Calculated properties

[MACE-MPA-0 (machine-learned potential)] In2AlN2As (space group Pm), ε_biax = +0.8% in the (010) plane: E(ε) − E(0) = 1.019 meV atom⁻¹, ⟨σ∥⟩ (tension positive) = 1.174 GPa
[DFT-PBE] Na2AuScF6 (space group Fm-3m) (remark: doubtful: it includes the strain energy of another functional's geometry): enthalpy of formation = -2.52 eV per atom
[r2SCAN+rVV10] LaAuCdCu (space group F-43m): calculated band-gap energy = 0.00 eV
[DFT-PBEsol] α-cristobalite silica (space group P43212): min. optical phonon freq. at Γ (imag. as negative) = 45.20 cm^-1, relative permittivity εr (electronic contribution, averaged over directions) = 2.254; vs experiment: electronic permittivity = 2.2 (along c)
[optB88-vdW] CdPb3TeSe3 (space group Cm), using the Pb3GeTeSe3 cell parameters: electronic DOS in a window of about ±0.2 eV centered on the Fermi energy = 0.036 states/eV per atom
[PW91] YScAl2N4 (space group Pmm2), Pmm2 ordering, 46% unlike pairs: cell volume per atom = 10.9 Å^3/atom
[DFT-PBEsol] CoIr2RuSi4 (space group Pm), under 6 GPa pressure: cell volume per atom = 12.8 Å^3/atom
[DFT-PBEsol] KIF2 (space group R-3m) (remark: without LO-TO splitting): top zone-centre optical mode = 453 cm^-1
[GLLB-SC] baddeleyite-type TiO2 (space group P21/c): orientationally averaged effective hole mass (harmonic average) = 1.332 m₀; vs experiment: TiO2 (anatase, I41/amd): hole mass = 0.8 m_e (298 K)
[DFT-PBE] Hf3Ge3N8 (space group R-3m): second-order elastic constant C44 = 92.92 GPa, Poisson's ratio (Hill) = 0.260, longitudinal acoustic velocity (polycrystalline average) = 6.342 km/s, shear sound speed (polycrystalline) = 3.613 km/s, θD from the mean sound velocity = 521.9 K
[DFT-PBE] TiPt (space group R-3m): enthalpy of formation = -0.57 eV per atom
[PBE0@PBE] In2GaAl3P6 (space group Cm): calculated band-gap energy = 2.83 eV